Computed values

We ran PBE on the (110) surface of TiMoSi4 (F222) (4.0 Å film) (remark: doubtful: it includes the strain energy of another functional's geometry) and found that its surface formation energy is 1.87 J m⁻².

We ran PBEsol on a substitutional As impurity at the Te site (next to 1 Bi and 2 Sb) in BiSbTe3 (Cm) (16.7% As) and found that its N(E) within ~0.4 eV of E_F is 0.249 states/eV per atom.

When Al8TiTa (P2/m) is calculated with r²SCAN+SOC, the N(E) within ~0.4 eV of E_F is 0.475 states/eV per atom.

When AuP2I (Pmma) is calculated with optB88-vdW, the N(E) within ~0.4 eV of E_F is 0.596 states/eV per atom.

We ran PET-MAD-S 1.6 (machine-learned potential) on ordered NaAgSe0.25S0.25Te0.5 (I4mm) and found that its bulk modulus is 36 GPa.

When ordered Zr0.5Ti0.5Se2 (Cmmm) is calculated with MACE-MPA-0 (machine-learned potential), the average volume per atom is 25.3 Å^3/atom. When Zr0.5Ti0.5Se2 (P2/m) is measured, the volume is 23.13 Å³/atom (diffraction).

We ran PBE on rutile TiO2 (P42/mnm) and found that its cell parameter a is 4.647 Å, its unit-cell parameter c is 2.968 Å, its crystallographic density D_x is 4.140 g/cm³, its mean nearest-neighbour distance is 1.960 Å and its mean Ti–neighbor distance (6 nearest neighbors) is 1.975 Å. In experiments on it, a = 4.58 Å (rutile) and the density is 4.26 g/cm³ (rutile, white pigment).

When a sheet of Hf2ZrPtS8 is calculated with PBEsol (remark: doubtful: the cell and its end members may not have kept one structure), the mixing energy relative to isostructural HfZrS4 and HfPtS4 sheets is 37.42 meV per atom.

When the (100) surface of GaNbO4 (C2/m) (6.0 Å film) is calculated with r²SCAN, the ionization potential is 7.89 eV.

When a substitutional Mn impurity at the Cu site (site 2 of 2) in kesterite SnZnCu2S4 (under -0.8% of biaxial strain in the (001) plane, 12.5% Mn) is calculated with SCAN (remark: doubtful: the moment doesn't fit the electron count, so bands are partly filled on this k-mesh), the computed maximum gap around the Fermi energy is 0.287 eV and the computed highest occupied to lowest unoccupied eigenvalue gap is 0.000 eV.

When Ga6N5P (P3m1) is calculated with r²SCAN, the N(E) within ~0.4 eV of E_F is 0.037 states/eV per atom.

When the NiFeSi2 (010) surface (Pmn21) (5.3 Å film) is calculated with LDA (remark: doubtful), the N(E) within ~0.2 eV of E_F is 1.397 states/eV per atom.

When YLuCl6 (C2) is calculated with PBE (remark: doubtful), the average electron effective mass is 1.26 mₑ.

We ran revPBE+D3(BJ) on a neutral Sn interstitial in SnMgO2 (P21/m) (32-atom cell, from the pure elements) (remark: doubtful: it includes the strain energy of another functional's geometry) and found that its ΔE_f is 1.60 eV.

When Sn3CSi8 (Cm) is calculated with PBE (remark: doubtful: it includes the strain energy of another functional's geometry), the mixing enthalpy with respect to Cm SnSi2 and Cm CSi2 is 19.64 meV per atom.

We ran vdW-DF2 on Pd substituting for Cu in CaCuP (P63/mmc) (1 in 8) (remark: doubtful: the average over energy may be far from the value at the Fermi level itself, and can even change the other way) and found that its N(E) within ~0.4 eV of E_F is 0.127 states/eV per atom.

When a neutral H interstitial in Fe (Fm-3m) (27-atom cell) is calculated with PBEsol (remark: doubtful: the cells may be in different spin or electronic states, so their differences needn't come from the stated change), the N(E) within ~0.4 eV of E_F is 1.454 states/eV per atom, the DOS spin polarization near E_F is -1.80 %, the net magnetic moment of the simulation cell (spin only) is 3.486 Bohr magnetons and the largest on-site spin moment is 1.267 Bohr magnetons.

When the GaIn2SbAs2 (11-20) surface (P3m1) (4.3 Å film) is calculated with PBEsol, the computed VBM–CBM gap is 1.33 eV.

When ZrTiO4 (Pc) is calculated with r²SCAN, the mean Ti–neighbor distance (5 nearest neighbors) is 1.937 Å.

When a (010) film of TiSi (about 8 Å thick, with Zr for the outermost Ti) is calculated with PBE, the electron work function is 3.30 eV.

When Ge2SnN4 (P21/m) is calculated with PET-MAD-S 1.6+D3(BJ) (machine-learned potential), the Voigt–Reuss–Hill shear modulus is 58.23 GPa, the aggregate Young's modulus Y (VRH) is 156.2 GPa and the highest Γ-point phonon frequency of the simulation cell is 903.1 cm⁻¹.

We ran r²SCAN+D4 on the neutral Li interstitial in ordered AlSe0.875S0.125 (Cm) (32-atom cell, from the pure elements) (remark: doubtful: it includes the strain energy of another functional's geometry) and found that its ΔE_f is -0.24 eV.

When a free-standing 2D crystal of Ti2Te2P (R-3m) (3 layers) is calculated with optB88-vdW, the N(E) within ~0.2 eV of E_F is 0.464 states/eV per atom.

When 1T-TiSe2 (P-3m1) is calculated with LDA, the N(E) within ~0.2 eV of E_F is 0.311 states/eV per atom and the avg. Fermi velocity v_F is 4.425 10⁵ m/s.

When GeSi2O6 (C2) is calculated with PBEsol, the cell parameter a is 8.657 Å, the b-axis length is 4.922 Å and the unit-cell parameter c is 5.522 Å.

When Fe6ZrSi3Ge3 (P3m1) is calculated with PBEsol (remark: not the ground state), the crystallographic density D_x is 7.389 g/cm³, the mean nearest-neighbour distance is 2.439 Å, the cell parameter a is 4.913 Å, the unit-cell parameter c is 7.832 Å, the mean Ge–neighbor distance (6 nearest neighbors) is 2.464 Å and the mean Si–neighbor distance (6 nearest neighbors) is 2.457 Å.

We ran r²SCAN on Mg3AsSb (Pm) and found that its computed maximum gap around the Fermi energy is 0.902 eV and its computed highest occupied to lowest unoccupied eigenvalue gap is 0.902 eV.

We ran PBE on a substitutional N impurity at the O site in Hf2CO (R-3m) (25% N) and found that its N(E) within ~0.4 eV of E_F is 0.270 states/eV per atom.

When Al4ZrBaSi3Ge (Pm) is calculated with vdW-DF-C09, the average volume per atom is 21.0 Å^3/atom.

When a neutral Se antisite on the S site (site 1 of 3) in a sheet of ordered SnS1.5Se0.5 (36-atom cell, from the pure elements) is calculated with PET-OMAD-S (machine-learned potential), the ΔE_f is 0.16 eV.

When the C11b NbSi2 (001) surface (4.1 Å film) is calculated with MACE-MPA-0 (machine-learned potential), the surface formation energy is 1.83 J m⁻².

We ran PBEsol on a (11-20)-oriented film of CuAl (about 8 Å thick ({110} on the underlying cubic axes), with Rh for the outermost Cu) and found that its computed VBM–CBM gap is 0.00 eV.